Calculated properties

Q: What does optB88-vdW give for tetragonal ordered Ta2Se0.5S0.5 (P4mm)?
A: The theoretical band-gap energy is 0.00 eV.

Q: What does r2SCAN give for monoclinic La2Bi4O9 (C2)?
A: The shear elastic modulus is 30 GPa and the modulus of elasticity is 81 GPa.

Q: What does a learned potential, harmonic, on a structure that the potential relaxed and DFT didn't give for orthorhombic NdFeO3 (Pnma)?
A: The lowest zone-center optical phonon frequency (MLIP, imaginary shown as negative) is 88 cm^-1, the ω_max(Γ) (MLIP, no LO-TO splitting) is 698 cm^-1, the minimum phonon frequency over cell-doubling q-points with a machine-learned interatomic potential (negative values denote imaginary frequencies) is 64 cm^-1, the imaginary soft-mode frequency from an ML potential (most negative value, 0 if none) is 0 cm^-1, the highest phonon wavenumber calculated with a machine-learning force field is 698 cm^-1 and the ⟨ω_ph⟩ (ML potential) is 320 cm^-1.
In the lab, NdFeO3 (Pnma) shows a highest zone-centre phonon of 647.5 cm⁻¹ (single crystal, 300 K, polarized Raman).

Task: estimate the HSE06 result for a neutral selenium vacancy in trigonal AgScSe2 (P-3m1).
Answer: net magnetic moment of the vacancy supercell relative to the pristine supercell 0.00 μB

Task: estimate the r2SCAN result for rhombohedral ordered Hf0.25Ti0.75N (R-3m).
Answer: ρ_calc 7.82 g/cm3, atomisation energy per atom 6.85 eV atom⁻¹ and electronic DOS g(E_F) 0.392 per eV per atom

Q: What does r2SCAN give for a h-W2N3(0001) slab (remark: on (0001), nearest to N)?
A: The energy barrier for dissociating gaseous H2 on the surface (r²SCAN) is 0.725 eV and the r²SCAN transition state energy for dissociative chemisorption of H2 is 0.72 eV.

Task: estimate the r2SCAN+rVV10 result for NaHgI3 (C2/c).
Answer: net spin moment 0.00 μ_B/atom

Task: estimate the r2SCAN result for tetragonal CsNa2PS4 (I-42m).
Answer: volume 27.3 Å³ per atom

Task: estimate the r2SCAN result for a tetragonal Ta4FeCu(110) slab (P4/mcc).
Answer: electron work function 3.67 eV

Task: estimate the r2SCAN result for tetragonal Ru2TaIn (P4/mmm).
Answer: ρ_calc 12.85 g/cm3, decomposition energy ΔE_d (compound minus competing phases) 16 meV atom⁻¹, atomisation energy per atom 6.15 eV atom⁻¹ and electronic DOS g(E_F) 0.27 per eV per atom

Q: What does r2SCAN give for Ti2CCl2 (P-3m1)?
A: The ρ_calc is 3.70 g/cm3, the atomisation energy per atom is 5.52 eV atom⁻¹ and the electronic DOS g(E_F) is 0.307 per eV per atom.

Task: estimate the r2SCAN result for Pt2Mo-type VNi2 (Immm).
Answer: bulk elastic modulus 235 GPa

Q: What does r2SCAN+rVV10 give for Sb2AsS2 (C2/m)?
A: The energy barrier for interlayer sliding is 6.73 meV/Å² and the interlayer sliding barrier (at the harder gap if there are two) is 6.73 meV/Å².

Q: What does a hydrogen-like model (on r2SCAN+rVV10's band mass) give for a magnesium interstitial in tetragonal CdSnSb2 (I-42d) (remark: a hydrogen-like estimate)?
A: The donor energy level below the bottom of the conduction band is 0.00 eV and the deepest defect level measured from the nearest band edge is 0.01 eV.

Task: estimate the r2SCAN result for cubic Pr2Sn2O7 (Fd-3m) (remark: 4f moments left out).
Answer: net spin moment 0.00 μ_B/atom

Task: estimate the r2SCAN result for a gallium interstitial in orthorhombic Ba4AlSi3 (Pmm2) (remark: with one Si atom pushed out of its site, with the framework broken).
Answer: binding energy of a single interstitial Ga atom -0.41 eV